Simulation summary

crystal  space group  system  method  remark  result  experiment
yttrium gallium nitride YGaN2  P3m1  -  PBE  -  calculated band gap 0.85 eV  -
ordered In0.75Ga0.25Se0.5S0.5  P3m1  +3% biaxial strain in the (0001) plane  PBE+D3(BJ)  -  strain normal to the (0001) plane -2.313 %  -
PbSb2O6-type SrSb2O6  P-31m  -  RPBE  -  volume 16.0 Å³/atom  volume 14.35 Å³/atom (294 K, diffraction)
bismuth vanadium sulfide BiVS4  P-6m2  -  PBE+D3(BJ)  -  density of states within about 0.2 eV of the Fermi level 0.669 states/eV per atom; spin polarisation near the Fermi level -20.70 %; largest spin moment on one atom 0.845 μB  -
hcp Au  P63/mmc  +1% biaxial strain in the (11-20) plane  optB88-vdW  -  density of states within about 0.2 eV of the Fermi level 0.290 states/eV per atom; energy relative to the unstrained cell 0.087 meV/atom; mean in-plane stress, positive in tension 0.362 GPa  -
ordered BiTe0.5Se0.5  P3m1  +1% biaxial strain in the (0001) plane  PET-OMat-S+D3(BJ) (machine-learned potential)  -  volume 31.7 Å³/atom  -
Pd  -  -  vdW-DF  -  density of states at the Fermi level 2.817 states/eV per atom; mean Fermi velocity 2.295 10⁵ m/s; elastic constant C11 147.6 GPa; elastic constant C12 120.6 GPa; elastic constant C44 46.35 GPa  C11 234 GPa, C12 177.1 GPa (single crystal, 293 K, ultrasonic), C44 70.77 GPa (single crystal, 220 K)
RuRh2Ni intermetallic  P3m1  -  MACE-MPA-0 (machine-learned potential)  -  formation energy 0.07 eV/atom  -
lead iron tantalum oxide Pb2FeTaO6  P4/mmm  +2% biaxial strain in the (100) plane, other dimensions held  PBE  -  density of states within about 0.2 eV of the Fermi level 0.251 states/eV per atom; spin polarisation near the Fermi level -55.52 %; largest spin moment on one atom 3.608 μB; energy relative to the unstrained cell 9.694 meV/atom; mean in-plane stress, positive in tension 6.064 GPa  unstrained Pb2FeTaO6 (alloy, R3m): ordered moment 3.08 μB (for Fe, 10 K, neutron powder diffraction)
NbWCN  Pmm2  -  SevenNet-l3i5 (machine-learned potential)  -  volume 10.8 Å³/atom  -
ordered ZrGe0.5Si0.5O4  P-4m2  +1.5% biaxial strain in the (100) plane  rigid-ion Morse (force field)  -  volume 25.7 Å³/atom  -
strontium titanium niobium oxide Sr2TiNbO6  P4/mmm  -  MACE-MPA-0 (machine-learned potential)  -  volume 13.0 Å³/atom  -
titanium tungsten nitride TiWN2  P3m1  -  PW91  -  calculated band gap 0.00 eV  -
PbHgSeTe  P3m1  -  PET-MAD-S 1.6 (machine-learned potential)  -  volume 37.4 Å³/atom  -
ordered Sr0.5Ca0.5NbO3  Imm2  -  r2SCAN  -  formation energy -3.11 eV/atom  -
titanium tungsten oxide TiWO4  Cmmm  on the lattice of TiVO4  AM05  -  calculated band gap 0.00 eV  -
2H-ZnS  -  -  RPBE+U  without LO-TO splitting  highest zone-center phonon 309 cm-1  ZnS (F-43m): highest zone-centre phonon 277.5 cm⁻¹ (16 K, Raman scattering)
W2SeTe3  -  sheet  PBE  without LO-TO splitting  highest zone-center phonon 260 cm-1  -
wurtzite InAs  -  -  CHGNet 0.3.0 (machine-learned potential)  -  lowest optical phonon at the zone centre (negative if imaginary) 22.88 cm⁻¹  -
indium telluride InTe  C2/m  -1.5% biaxial strain in the (001) plane  PBE+D3(BJ)  -  volume 30.5 Å³/atom  unstrained InTe (Fm-3m): volume 29.22 Å³/atom (diffraction)
zinc blende CdS  -  -1% uniaxial strain along [001]  PBEsol  doubtful  static dielectric constant 9.9  unstrained CdS (wurtzite, P63mc): static permittivity 9.12 (one of two values listed)
Hg4Zn4S5Se3  Cm  -  MACE-MPA-0 (machine-learned potential)  -  formation energy -0.45 eV/atom  -
lanthanum lead tantalum oxide LaPb2TaO6  C2/m  +1.5% biaxial strain in the (001) plane  PBEsol  -  electron effective mass 0.35 m_e  -
lithium manganese cobalt arsenide Li2MnCoAs2  P-4m2  +1.2% biaxial strain in the (001) plane  PBE  doubtful  magnetic moment 0.25 μB/atom  -
zirconium tungsten vanadium selenide Zr2WVSe8  -  2D sheet  PBEsol  doubtful: the average over energy may be far from the value at the Fermi level itself, and can even change the other way  density of states within about 0.2 eV of the Fermi level 0.598 states/eV per atom  -
Fe2Co3Au3 intermetallic  Pmmm  at 4 GPa  EAM (force field)  -  volume 13.1 Å³/atom  -
strontium ruthenium lead oxide Sr2RuPbO6  I4/m  on the lattice of Sr2RuSnO6  PBE  -  magnetic moment 0.21 μB/atom  -
ordered W0.5Mo0.5SSe  -  2D sheet  HSE06@PBE  -  electron affinity 3.63 eV  -
ScAuGa  P63mc  -1.6% biaxial strain in the (0001) plane  PET-MAD-S 1.6 (machine-learned potential)  -  energy relative to the unstrained cell 5.829 meV/atom; mean in-plane stress, positive in tension -3.209 GPa  -
zinc blende ZnO  -  -1.5% biaxial strain in the (111) plane  LDA  -  lowest optical phonon at the zone centre (negative if imaginary) 411.2 cm⁻¹  -
bcc Ta  -  -  PBE  -  density of states within about 0.2 eV of the Fermi level 1.306 states/eV per atom; mean Fermi velocity 6.105 10⁵ m/s  -
PtNi3 intermetallic  Pmmm  +0.8% uniaxial strain along [010]  PBEsol  -  volume 11.7 Å³/atom  -